Computed values

compound  space group  system  functional  remark  result  measured
Zn3MgO2S2  Pmm2, orthorhombic  -  DFT-PBEsol  doubtful: the cell and its end members may not have kept one structure  energy of mixing from Mg2OS and Zn2OS in the Pmmn structure -45.19 meV/atom  -
V4NbZr  F-43m, cubic  under uniaxial strain of -0.5% in the [111] direction  DFT-PBEsol  without LO-TO splitting  top optical phonon 311 cm⁻¹  -
In4NAs3  Pmm2, orthorhombic  -  DFT (r2SCAN)  without LO-TO splitting  top optical phonon 480 cm⁻¹  -
ZrGeO4  C2221  -  MACE-MPA-0 (machine-learned potential)  -  energy of formation -2.51 eV per atom  -
ZnHg5S5Te  Cm, monoclinic  -  DFT (r2SCAN)  -  lowest optical phonon at the zone centre (negative if imaginary) -67.52 cm⁻¹  -
IrV2C  R-3m, rhombohedral  -  HISS  -  density of states within about 0.2 eV of the Fermi level 0.490 states/eV per atom; mean Fermi velocity 4.390 10⁵ m/s  -
kotulskite (PdTe)  P63/mmc  -  DFT-PBEsol  -  lowest optical phonon at the zone centre (negative if imaginary) 76.27 cm⁻¹  -
Cu2Ti  Cmcm  -  PBEsol+DMFT  -  largest lasting moment of a d shell in the paramagnet 0.318 μB; largest instantaneous moment of a d shell 1.693 μB; mass enhancement of the quasiparticles 1.371  -
NbTaN2  P31m, trigonal  -  DFT (LDA)  doubtful: it includes the strain energy of another functional's geometry  energy of formation -1.78 eV per atom  -
MoTi3Ge2  P2/m, monoclinic  -  HSE12s+SOC  -  calculated band gap 0.00 eV  -
alpha-ZnP2  P43212  -  MS0  -  calculated band gap 1.98 eV  band gap 2.22 eV (4.2 K, indirect absorption edge)
Zr2GaC  R-3m  -  DFT (r2SCAN)  -  volume 16.9 Å³ per atom  -